Formula & Space group & Case & experiment & Method & Volume [Å³/atom] \\
\hline
3C-SiC & F$\bar{4}$3m, #216 & - & volume = 10.35 Å³/atom (diffraction) & PET-OMAD-S (machine-learned potential) & 10 \\
NaP & P4/mmm, #123 & - & NaP (P212121): volume = 21.60 Å³/atom (diffraction) & PBEsol & 17 \\
ordered Si$_{0.5}$Sn$_{0.5}$ & P6$_3$mc, #186 & - & - & LDA & 26 \\
NbMo3S8 & P-6m2 & - & - & PBE+D3(BJ) & 18 \\
Mo5Ni & Cmmm & at 7.5 GPa & - & PBEsol & 14 \\
Al$_4$CuRh & I422, #97 & +2.4% axial strain in the [001] direction & - & PET-OMAD-S (machine-learned potential) & 15 \\
ScInSiGeO7 & C2 & C2 order with 100% unlike pairs & - & r2SCAN & 12 \\
ordered In$_{0.5}$Ga$_{0.5}$As$_{0.5}$Sb$_{0.5}$ & Pmm2, #25 & +1.2% axial strain in the [100] direction & - & LDA & 28 \\
ordered Hf$_{0.5}$Ti$_{0.5}$O$_2$ & Pc, #7 & +1% axial strain in the [100] direction & - & MACE-MPA-0+D3(BJ) (machine-learned potential) & 11 \\
ReCoCd$_2$O$_6$ & P2$_1$/c, #14 & - & - & PBE+U & 12 \\
VCaAsBr & Pmm2, #25 & - & - & PBEsol & 24 \\
TaW2 & P-3m1 & - & - & PET-MAD-S 1.6 (machine-learned potential) & 17 \\